Simulation summary

When neutral interstitial Ge (Ge_i) in GeSi7 (P-43m) (supercell size: 32 atoms, chemical potential limit: Ge-rich) is calculated with PET-OMAD-S (machine-learned potential), the formation enthalpy is 3.47 eV.
When heazlewoodite (trinickel disulphide) is calculated with DFT-r2SCAN, the mean atomic volume is 13.1 Å^3/atom. In the lab, it shows a volume of 13.50 Å³/atom (diffraction).
We ran PET-OMat-S (machine-learned potential) on the (0001) surface of Ru2Ir (P-3m1) (13.2 Å film) and found that its surface formation energy is 2.75 J m⁻².
We ran PET-MAD-S 1.6+D3(BJ) (machine-learned potential) on Rb4PbCl6 (R-3c) and found that its elastic stiffness c44 is 11.97 GPa, its maximum phonon frequency at Γ (simulation cell) is 215.6 cm-1, its ν_H is 0.278, its longitudinal sound speed in the polycrystalline material is 2.905 km/s, its polycrystalline shear wave velocity is 1.611 km/s and its Debye temperature (elastic) is 166.6 K.